Calculated properties

SevenNet-l3i5 (machine-learned potential) run on Ag2CaO4 (space group I4_1/a, tetragonal) finished: formation energy = -0.94 eV/atom
DFT (LDA) run on CdCsP (space group P6_3/mmc, hexagonal) finished: formation energy = -0.37 eV/atom
RPA@r²SCAN run on ε-Ti2N (space group P42/mnm) finished: formation energy = -1.31 eV/atom; vs measured: formation enthalpy = -397.4 kJ/mol (handbook value quoted as experimental)
DFT-PBEsol run on CuLiFrPo2 (space group I-4m2, tetragonal) finished: formation energy = -0.45 eV/atom
hybrid DFT (HSE06) run on In3HgCd2Sb3S3 (space group Cm, monoclinic) finished: formation energy = -0.37 eV/atom
vdW-DF-cx run on Zn2CdMg2S5 (space group R3m, rhombohedral) (remark: doubtful: it includes the strain energy of another functional's geometry) finished: formation energy = -1.08 eV/atom
vdW-DF2 run on Pb3Sn3Si4Ge2 (space group Cm, monoclinic) (remark: doubtful: it includes the strain energy of another functional's geometry) finished: formation energy = 0.29 eV/atom
rSCAN run on ScTi2N3 (space group Immm) finished: formation energy = -2.04 eV/atom
PET-OMAD-S (machine-learned potential) run on Ag7Pd (space group Fm-3m, cubic) finished: formation energy = -0.03 eV/atom
mBEEF run on NbRb2SeBr3F2 (space group Fmm2, orthorhombic) finished: formation energy = -2.05 eV/atom
DFT (r2SCAN) run on infinite-layer CuCaO2 finished: formation energy = -2.00 eV/atom
hybrid DFT (HSE06) run on RaP2O6 (space group P-31m, trigonal) (remark: doubtful: it includes the strain energy of another functional's geometry) finished: formation energy = -2.40 eV/atom